Computed values

RhPdSn (Pnma) by r2SCAN => formation energy -0.46 eV/atom
ordered Hg0.25Cd0.75Se(110) slab (P-43m) by r²SCAN+rVV10 => semilocal ionisation energy 5.87 eV, semilocal electron affinity 5.31 eV
wurtzite indium phosphide(10-10) slab by the study of adsorption in HSE06 (starting from r²SCAN's structures) => adsorption energy of H by HSE06 0.15 eV
NbGe (P213), dilute Sb solute by r2SCAN => heat of solution of Sb 0.17 eV, heat of solution of Sb at saturation 0.36 eV, change of volume by one atom of Sb 5.9 Å³
normal spinel cobalt gallate by r2SCAN => volume 10.4 Å³/atom
Ga2OZr6 (Fm-3m) by r2SCAN => shear modulus 42 GPa, Young's modulus 112 GPa
C5Nb5Ti(20-1) slab (C2/m) by r2SCAN => surface energy 1.93 J/m2
HfRu2Sc (Fm-3m) by r²SCAN+rVV10 => volume 16.3 Å³/atom
Ba4Bi2O(110) slab (I4mm) by HSE06, as a correction to r²SCAN+rVV10 (remark: a learned potential puts a cut that couldn't be used 0.07 J/m² lower) => ionisation energy by HSE06 at the most stable face 2.35 eV, electron affinity by HSE06 1.28 eV
ordered Mg0.4375Hg0.0625Zn0.5SiAs2 (I-4) by r²SCANh => calculated band gap 1.91 eV
O48Rh16TaW7(010) slab (Fmmm) by r2SCAN => surface energy 1.31 J/m2
La16Si11V(211) slab (P-4) by r2SCAN => surface energy 0.91 J/m2
La2MoN3 (Immm) by r2SCAN => formation energy -1.27 eV/atom
HfSe3 (P21/m) by r²SCAN+rVV10 => exfoliation energy 21.0 meV/Å²
AlCdCl4 (P-1) by r²SCAN+rVV10 => net magnetic moment 0.00 μB/atom
Ho4OsTe (P21/m) by r²SCAN+rVV10 (remark: 4f moments left out) => net magnetic moment 0.00 μB/atom
Mg2MnPd6 (P42/mnm) by r2SCAN => calculated band gap 0.00 eV
Ca3EuO4 (P4/mmm) by r2SCAN => bulk modulus 112 GPa
Ag3CuS2 (I41/a) by r2SCAN => bulk modulus 43 GPa
CaGaO4Sc (R3m) by r2SCAN => volume 12.6 Å³/atom
Ag6CdBr8 (Fm-3m), (100) surface by r²SCAN+rVV10 => semilocal electron affinity 4.24 eV, semilocal ionisation energy 5.60 eV
PrPt4In (F-43m), interstitial H by r2SCAN (remark: 4f moments left out) => binding energy of one added H atom 0.10 eV, volume that one added H atom takes up 7.5 Å³, change of the cell's net moment with one H atom added 0.00 μB
CuLa3Sn2(001) slab (Pnma) by r²SCAN+rVV10 => surface energy 1.02 J/m2
GaGd3O6 (Cmc21) by r²SCAN, with HSE06's ε∞ => highest vibration at Γ, with the longitudinal shift 679 cm⁻¹
BaMn2O8V2 (I41/acd) by r²SCAN+U => density 4.60 g/cm³, energy above competing phases -27 meV/atom
Mg2S3Zn (Cc), start: r²SCAN by G₀W₀@r²SCAN => least direct gap by G0W0 from r2SCAN 4.85 eV, excess of the least direct gap over the band gap by G0W0 from r2SCAN 0.00 eV
Al2Ru (I4/mmm) by r2SCAN => formation energy -0.75 eV/atom
FeZn6 (Fm-3m) by r2SCAN => density 7.33 g/cm³, energy above competing phases 31 meV/atom, cohesive energy 1.91 eV/atom, states at Fermi level 0.24 per eV per atom
Sc5Sn (Cmcm) by r2SCAN => volume 23.6 Å³/atom
orthorhombic yttrium orthoferrite (Pnma) by r2SCAN => volume 11.2 Å³/atom; vs expt.: volume 11.19 Å³/atom (diffraction)
AlIr3Pr2 (P63/mmc) by PBEsol => shear modulus 66 GPa, Young's modulus 175 GPa
As2Be2Mg(10-11) slab (P-3m1) by r²SCAN+rVV10 => surface energy 0.65 J/m2